β-lead fluoride by r2SCAN+rVV10 → volume 17.1 Å³ per atom [experiment: volume 17.38 Å³/atom (diffraction)]
ordered Sn$_{0.5}$Ge$_{0.5}$O$_2$ in I4$_1$/a, No. 88 by LDA → volume 10.1 Å³ per atom
CsCl-type SiRu in Pm-3m by r²SCAN → energy of formation -0.65 eV per atom [experiment: SiRu (phase not stated): formation enthalpy -67 kJ/mol (298 K)]
B3 beryllium telluride, +2.25% biaxial strain in the (001) plane by GGA-PBEsol → lowest optical phonon at the zone centre (negative if imaginary) 453.6 cm⁻¹, mean electronic relative permittivity 7.510, mean lattice thermal conductivity at 300 K 74.61 W/(m K), lattice thermal conductivity across the c axis at 300 K 75.51 W/(m K), lattice thermal conductivity along the c axis at 300 K 72.82 W/(m K), mean lattice thermal conductivity at 300 K with a single isotope of each element 148.6 W/(m K) [experiment: unstrained BeTe (zinc blende, F-43m): electronic permittivity 7 (298 K, infrared reflection)]
HfMoWC$_2$ in R3m, No. 160 by GGA-PBEsol → volume 12.4 Å³ per atom
zinc silicon nitride in R3m, No. 160 by HSE06@PBE → computed smallest direct gap 2.223 eV
LiGa in Fd-3m, -2% biaxial strain in the (001) plane by MACE-MPA-0 (machine-learned potential) → energy relative to the unstrained cell 1.167 meV/atom, mean in-plane stress, positive in tension -0.555 GPa
cubic BaF2 in Fm-3m, +3% uniaxial strain along [110], other dimensions held by GGA-PBEsol (remark: doubtful) → hole mass (harmonic mean over directions) 4.093 m_e
ScAuGe in P6$_3$mc, No. 186, -3% biaxial strain in the (0001) plane by r²SCAN → volume 18.0 Å³ per atom [experiment: unstrained ScAuGe (P63mc): volume 18.34 Å³/atom (diffraction)]
trigonal CHf$_2$N$_2$W in P3m1, #156 by GGA-PBE → energy of formation -0.85 eV per atom
blue gold (AuIn$_2$), +3% biaxial strain in the (111) plane by WC+SOC → density of states within about 0.2 eV of the Fermi level 0.359 states/eV per atom, mean Fermi velocity 10.89 10⁵ m/s
TaRhCo$_2$ in P4/mmm, No. 123 by MACE-MPA-0 (machine-learned potential) (remark: without LO-TO splitting) → top optical phonon 231 cm⁻¹